ZrGeTe<sub>4</sub> [Cmc2<sub>1</sub>, #36], +1.5% [100]/[001] shear strain / PBE+D3(BJ) (remark: doubtful: the gap is so narrow that the bands may be crossed or inverted) / theoretical minimum direct band gap: 0.174 eV
MgCd<sub>4</sub>Se<sub>2</sub>Te<sub>3</sub> [I-4m2, #119] / PET-MAD-S 1.6 (machine-learned potential) / average volume per atom: 32 Å³ per atom
FeB-type YNi [Pnma], +0.75% biaxial strain in the (100) plane / DFT-PBEsol / maximum first-shell Ni–neighbour separation r<sub>max</sub>: 2.498 angstrom / ε<sub>⊥</sub> (normal to the (100) plane): -0.932 %
InGaAsSb [P3m1, #156], -3.6% isotropic strain within the (0001) plane / DFT (r2SCAN) / theoretical band gap: 0.0 eV
Si3C [R3m], -3% uniaxial strain along [1-100] / DFT-PBE / mean transverse strain ε<sub>trans</sub>: 0.368 %
Ba2TiNbO6 [P4/mmm] / SevenNet-l3i5 (machine-learned potential) / average volume per atom: 14 Å³ per atom
Cu<sub>3</sub>Ni<sub>3</sub>In<sub>2</sub>Sb<sub>2</sub> [Pmm2, #25] / DFT-PBEsol / average volume per atom: 16 Å³ per atom
ScHf<sub>2</sub>NbO<sub>8</sub> [Cmm2, #35] / MACE-MPA-0 (machine-learned potential) / Hill shear modulus: 92.01 GPa / VRH Young's modulus: 237.9 GPa / Poisson's ratio from the Hill-averaged bulk and shear moduli: 0.293 / longitudinal acoustic velocity (polycrystalline average): 6.761 km s⁻¹ / transverse elastic wave velocity in the polycrystal: 3.657 km s⁻¹ / Debye temperature from elastic wave velocities: 523.2 K
MoPtNi [Imm2] / DFT-PBEsol / average volume per atom: 13 Å³ per atom
MnFeTi4O8 [F-43m], +2% biaxial strain in the (001) plane / PBE+U (remark: doubtful: the cells may be in different spin or electronic states, so their differences needn't come from the stated change) / net magnetic moment μ: 0.5 μ_B/atom
L10 NiMn [P4/mmm, #123] / DFT-PBEsol / average volume per atom: 12 Å³ per atom [lab value: volume 11.89 Å³/atom (diffraction)]
AgGaTeSe [Pm, #6] / DFT-PBEsol / E<sub>f</sub>: -0.2 eV/atom
wurtzite AlN [P63mc], +2.4% biaxial strain in the (11-20) plane / PBE0@PBE / theoretical band gap: 5.9 eV [lab value: unstrained AlN (2H, P63mc): band gap 6.2 eV (direct)]
GaAlNP [P3m1] / PET-OMAD-S (machine-learned potential) / E<sub>f</sub>: -0.4 eV/atom
BaAl<sub>2</sub>TiO<sub>6</sub> [P4/mmm, #123] / DFT (r2SCAN) / average volume per atom: 10 Å³ per atom
ZnCdSe<sub>2</sub> [P3m1, #156] / TASK / theoretical band gap: 2.1 eV [lab value: ZnCdSe2 (alloy, F-43m): band gap 2.1 eV (experimental value quoted from Adachi's 2009 compilation)]
RbCaBr<sub>2</sub>I [Pmma, #51], -2.4% [001] uniaxial strain / HSE06@PBE / theoretical band gap: 4.5 eV
beta-zirconium monosilicide, -2.25% isotropic strain within the (010) plane / DFT-PBE / electronic density of states near the Fermi level (within about 0.2 eV): 0.274 states/eV per atom / E(ε) − E(0): 19.58 meV per atom / average in-plane normal stress (+ tensile, − compressive): -8.222 GPa
AlB<sub>2</sub>As<sub>3</sub> [P-3m1, #164], pressure: 1 GPa / DFT (LDA) / average volume per atom: 16 Å³ per atom
SrMnOsO4 [I4mm] / DFT-PBEsol / average volume per atom: 13 Å³ per atom
CsInPb<sub>2</sub>F<sub>6</sub> [R3, #146] / DFT-PBE / single-crystal elastic constant C33: 20.77 GPa / single-crystal elastic constant C44: 12.24 GPa / Poisson's ratio from the Hill-averaged bulk and shear moduli: 0.307 / longitudinal acoustic velocity (polycrystalline average): 2.411 km s⁻¹ / transverse elastic wave velocity in the polycrystal: 1.271 km s⁻¹ / Debye temperature from elastic wave velocities: 148.7 K
MoAlB MAB phase [Cmcm] / DFT (r2SCAN) / electronic density of states near the Fermi level (within about 0.2 eV): 0.215 states/eV per atom
cupric selenide [Fm-3m, #225] / DFT-PBE / single-crystal elastic constant C44: 24.25 GPa / Poisson's ratio from the Hill-averaged bulk and shear moduli: 0.327 / longitudinal acoustic velocity (polycrystalline average): 4.411 km s⁻¹ / transverse elastic wave velocity in the polycrystal: 2.239 km s⁻¹ / Debye temperature from elastic wave velocities: 289.0 K
NbW<sub>3</sub>C<sub>2</sub>N<sub>2</sub> [Pmm2, #25], +2% isotropic strain within the (001) plane / MS2 / electronic density of states near the Fermi level (within about 0.2 eV): 0.245 states/eV per atom